According to PBEsol, Pb6ZnSe7 (R-3m) (+3.6% uniaxial strain along [0001]) has an atomic volume of 27 Å^3/atom.
According to PBE, Al2AsSb (R3m) (under uniaxial strain of +3% in the [11-20] direction) has an atomic volume of 27 Å^3/atom.
At the LDA level, α-trimagnesium diantimonide (biaxial ε_∥ = -3%, (10-10) plane) shows an atomic volume of 24 Å^3/atom. When unstrained Mg3Sb2 (P-3m1) is measured, the volume is 26.18 Å³/atom (diffraction).
At the PET-OMat-S (machine-learned potential) level, titanium monosilicide (Cmmm) (under uniaxial strain of +1.5% in the [001] direction) shows an atomic volume of 15 Å^3/atom.
According to PBE, CdS (P63mc) has an atomic volume of 26 Å^3/atom. Measurements on CdS (F-43m) find a volume of 24.81 Å³/atom (diffraction).
According to SevenNet-0 (machine-learned potential), TiTaO4 (I-4m2) (under uniaxial strain of +1.5% in the [100] direction) has an atomic volume of 13 Å^3/atom.
According to PBE+D3(BJ), WMo3S8 (Imm2) (biaxial ε_∥ = -1.5%, (010) plane) has an atomic volume of 17 Å^3/atom.
According to PBE+D3(BJ), W2MoS3Se3 (Cm) (biaxial ε_∥ = +1.5%, (001) plane) has an atomic volume of 19 Å^3/atom.
According to PET-MAD-S 1.6 (machine-learned potential), HfZr2N3 (P-3m1) has an atomic volume of 12 Å^3/atom.
At the PET-OMat-S (machine-learned potential) level, Ni4SiGe3 (Pm) shows an atomic volume of 13 Å^3/atom.
According to PBEsol, MnFe3Ni12 (P4/mmm) (biaxial ε_∥ = +0.8%, (001) plane) has an atomic volume of 11 Å^3/atom.
According to PET-OMAD-S (machine-learned potential), WGeSi (C2/m) (biaxial ε_∥ = -2.4%, (010) plane) has an atomic volume of 14 Å^3/atom.
At the MACE-MPA-0 (machine-learned potential) level, InSc2N3 (Immm) shows an atomic volume of 12 Å^3/atom.
At the PBE+U level, CoS2O5 (C2/c) shows an atomic volume of 13 Å^3/atom.
At the rigid-ion Morse (force field) level, zinc orthosilicate-II (biaxial ε_∥ = -0.75%, (001) plane) shows an atomic volume of 11 Å^3/atom. When unstrained Zn2SiO4 (R-3) is measured, the volume is 12.52 Å³/atom (diffraction).
At the PBEsol level, Ga3AlP3As (R3m) shows an atomic volume of 21 Å^3/atom.
At the PET-OMat-S (machine-learned potential) level, B2CS (R3m) (at 3 GPa) shows an atomic volume of 9 Å^3/atom.
According to PBEsol, elpasolite caesium lithium yttrium chloride (Fm-3m) has an atomic volume of 28 Å^3/atom. Experiment gives it a volume of 28.82 Å³/atom (diffraction).
According to PET-OMat-S (machine-learned potential), HFeO2 (P-1) (at 4 GPa) has an atomic volume of 9 Å^3/atom. When HFeO2 (Cmc21) at ambient pressure is measured, the volume is 9.31 Å³/atom (diffraction).
At the rev-vdW-DF2 level, CaInNH2 (P-6m2) shows an atomic volume of 20 Å^3/atom.
At the PBEsol level, Y2NBr3 (Ibam) shows an atomic volume of 24 Å^3/atom.
At the PET-OMat-S (machine-learned potential) level, Ag3CuIn2Sn2 (Pm) (biaxial ε_∥ = +2.4%, (100) plane) shows an atomic volume of 22 Å^3/atom.
At the PBE level, half-Heusler NbCoSn (biaxial ε_∥ = -1.5%, (001) plane) shows an atomic volume of 17 Å^3/atom. When unstrained NbCoSn (F-43m) is measured, the volume is 17.53 Å³/atom (diffraction).
At the PBEsol level, SnGeP2 (I-42d) shows an atomic volume of 22 Å^3/atom.
At the r2SCAN level, Au3In2Ag (C2/m) (at 6 GPa) (remark: doubtful: two programs disagree under PBEsol) shows an atomic volume of 18 Å^3/atom.
According to MEAM (force field), NiCu4 (R-3m) has an atomic volume of 12 Å^3/atom.
According to LDA, BaBrI (P3m1) has an atomic volume of 42 Å^3/atom.
At the GFN1-xTB (tight binding) level, rhombohedral tungsten(IV) sulfide (biaxial ε_∥ = +1%, (10-10) plane) shows an atomic volume of 17 Å^3/atom. Measurements on unstrained WS2 (R3m) find a volume of 17.74 Å³/atom (diffraction).
According to PET-OMAD-S (machine-learned potential), HfTi3Ge2Si6 (P2) (at 6 GPa) has an atomic volume of 14 Å^3/atom.
At the PBEsol level, KSrCO3F (P-6m2) shows an atomic volume of 16 Å^3/atom. As measured, KSrCO3F (P-6m2) has a volume of 16.07 Å³/atom (293 K, diffraction).
According to PBE, PdNiSi4 (R-3m) has an atomic volume of 15 Å^3/atom.
According to r2SCAN, GaAlPSb (P3m1) has an atomic volume of 24 Å^3/atom.